tetragonal W8Cr [I4/mmm, tetragonal], neutral Cr on the W site (Cr_W) (14-fold site), tungsten-rich, 27 atoms/cell | BEEF-vdW (remark: doubtful: it includes the strain energy of another functional's geometry) | ΔEf: -0.1 eV
Hf4SnC2Se [P-6m2], (11-20) surface, 8.4 Å film | r2SCAN+SOC (remark: doubtful: it includes the strain energy of another functional's geometry) | surface energy: 2.1 J m⁻²
orthorhombic ordered Sr0.5Ca0.5Al2O4 [Imm2, orthorhombic], neutral vacant O site (Va_O) (site 3 of 3), 42-atom cell, chemical potentials of the pure elements | DFT-r2SCAN | ΔEf: 6.6 eV
Ca2MnWO6 [P21/c], neutral W-on-Mn antisite, 40-atom cell, from the pure elements | DFT-PBEsol (remark: not the ground state; doubtful) | ΔEf: 1.1 eV
tetragonal CaCu2SiS4 [I-42m, tetragonal] | v2-sregTM | calculated largest Eg near the Fermi energy: 1.897 eV | calculated E_gap (HOMO-LUMO): 1.897 eV
tetragonal CaMgW2O8 [I-4, tetragonal] | DFT-PBEsol (remark: doubtful) | hole effective mass mh* harmonically averaged over directions: 1.923 m₀
monoclinic Au6AgIn3 [P2_1/m, monoclinic] | PET-OMAD-S (machine-learned potential) (remark: without LO-TO splitting) | maximum zone-center phonon frequency (no LO-TO splitting): 174 1/cm
monoclinic Fe8Co2Ni5Pt [C2/m, monoclinic], long dopant–dopant distance | DFT-r2SCAN | shortest Pt–Pt distance: 4.303 Å
cubic CsVN2 [Fd-3m, cubic], Ta incorporated on the vanadium sublattice (Ta_V), site fraction 1/8 | DSH | calculated largest Eg near the Fermi energy: 1.443 eV | calculated E_gap (HOMO-LUMO): 1.443 eV
(010)-oriented orthorhombic Ag3SF2 surface [Immm, orthorhombic], thickness t = 9.8 Å | optB88-vdW | DOS within ~0.2 eV of EF: 0.288 states/eV per atom
La2BiS [R-3m], (11-20) surface, 10.9 Å film | DFT-HSE06 | DOS within ~0.2 eV of EF: 0.361 states/eV per atom
rhombohedral Ge3Bi2S6 [R3m, rhombohedral] | r2SCAN+rVV10 | DOS within ~0.4 eV of EF: 0.171 states/eV per atom
hexagonal Mo4Co3 [P6/mmm, hexagonal] | DFT-HSE06 | DOS within ~0.4 eV of EF: 0.620 states/eV per atom
rhombohedral ordered Sc0.25In0.25Ga0.5N [R-3m, rhombohedral] | HSE12s | calculated largest Eg near the Fermi energy: 2.751 eV | calculated E_gap (HOMO-LUMO): 2.751 eV
(110)-oriented orthorhombic CoPt3Cu2 surface [Pmm2, orthorhombic], thickness t = 4.3 Å | DFT-PBEsol (remark: doubtful) | spin polarization ratio near the Fermi energy: -31.09 %
PtIn5 [I4/mcm], neutral In vacancy (10-fold site), 24-atom cell, Pt-rich | DFT-r2SCAN (remark: doubtful) | ΔEf: 0.1 eV
TlCrVI6 [P312], (11-20) surface, 7.1 Å film | PBEsol+DMFT | max. long-lived d moment (PM state): 4.059 μB | largest instantaneous d-shell moment m_inst: 4.143 μB
orthorhombic Cs2CuMnI5Cl [Fmm2, orthorhombic] | DFT-HSE06 | magnetization M: 0.4 μB per atom
monoclinic Fe10SnPb [C2/m, monoclinic] | SOGGA | DOS within ~0.4 eV of EF: 0.884 states/eV per atom | spin polarization ratio near the Fermi energy: -9.98 % | largest atomic spin magnetic moment: 2.503 μB
Al3P2As [P-4m2], Si substituting for Al (site 4 of 4), 1 in 24 | DFT (LDA) | calculated largest Eg near the Fermi energy: 1.444 eV | calculated E_gap (HOMO-LUMO): 0.000 eV
(110)-oriented orthorhombic Nb2W2Mo surface [Fmm2, orthorhombic], thickness t = 7.8 Å | r2SCAN+SOC (remark: doubtful: it includes the strain energy of another functional's geometry) | surface energy: 3.2 J m⁻²
InGa4As4Sb [Cm], (010) surface, 4.1 Å film | DFT-PBEsol | surface energy: 0.5 J m⁻²
(001)-oriented tetragonal Y4Ga2N surface [I4/mmm, tetragonal], thickness t = 14.8 Å | DFT-PBEsol | surface energy: 0.8 J m⁻²
(110)-oriented tetragonal V5Mo4Rh surface [P4/mmm, tetragonal], thickness t = 4.3 Å | DFT-HSE06 (remark: doubtful: it includes the strain energy of another functional's geometry) | surface energy: 2.9 J m⁻²
rhombohedral ordered In0.25Ga0.75P0.75As0.25 [R3m, rhombohedral] | MS0 (remark: doubtful: it includes the strain energy of another functional's geometry) | ΔEf: -0.3 eV per atom
(001)-oriented monoclinic Cs2MoO2S2 surface [C2/c, monoclinic], thickness t = 13.1 Å | rSCAN | calculated bandgap: 2.8 eV
RuRhAlSi [F-43m], (110) surface, 8.3 Å film | DFT (LDA) | DOS within ~0.2 eV of EF: 0.423 states/eV per atom
(100)-oriented monoclinic NbWGe4 surface [C2/m, monoclinic], thickness t = 12.5 Å | WC (remark: doubtful: it includes the strain energy of another functional's geometry) | surface energy: 1.6 J m⁻²
Heusler NbCo2Ga | DFT-HSE06 | magnetization M: 0.5 μB per atom; vs expt.: saturation moment per atom = 0.3475 μB
(11-20)-oriented rhombohedral Fe3Co2Ni2 surface [R3m, rhombohedral], thickness t = 4.9 Å | DFT-PBEsol | DOS within ~0.2 eV of EF: 1.184 states/eV per atom | spin polarization ratio near the Fermi energy: -63.33 % | largest atomic spin magnetic moment: 2.932 μB
(101)-oriented tetragonal CoNi5 surface [P4/mmm, tetragonal], thickness t = 9.5 Å | DFT-r2SCAN | mean distance to the closest neighbouring atom: 2.393 Å | slab thickness between the outermost nuclei: 8.560 Å | minimum interatomic distance: 2.331 Å
MgPdGa, (10-10) film, about 8 Å thick (on the ordered crystal's own axes), with Y for the outermost Ga | DFT-PBEsol | work function: 3.5 eV